1. SiBiTe3 (R-3), two-dimensional crystal, 2-layer stack: rVV10 cleavage energy 0.4 J/m2
2. TaAg3SSe3 (R3m), neutral missing silver atom, pure-element reservoirs, 32-atom supercell: hybrid DFT (HSE06) (remark: doubtful: it includes the strain energy of another functional's geometry) formation energy 1.4 eV
3. Tl2MnSiSe4 (I-42m), neutral Tl-on-Si antisite, 32-atom cell, from the pure elements: hybrid DFT (HSE06) (remark: not the ground state; doubtful: it includes the strain energy of another functional's geometry) formation energy 2.4 eV
4. Ga6Sn (P4/nbm): MACE-MPA-0 (machine-learned potential) volume 20 Å³/atom
5. AlNaSe2 (C2/m): DFT (r2SCAN) calculated band gap 3.3 eV
6. Sn3O4 (P21/c): HSE06+D3(BJ) calculated widest gap near the Fermi level 2.516 eV, calculated gap between filled and empty levels 2.516 eV; vs experiment: Sn3O4 (P21/c): band gap 2.61 eV (nanostructure, diffuse reflectance)
7. GaAl3P2As2 (P3m1), neutral Al vacancy (next to 1 As and 3 P), 32-atom cell: DFT (r2SCAN) mean outward shift of the defect site's first shell of neighbours 0.038 Å, largest shift of a host atom 0.294 Å
8. InBaGe (P3m1), neutral interstitial carbon atom, pure-element reservoirs, 27-atom supercell: PET-OMat-S (machine-learned potential) formation energy 2.3 eV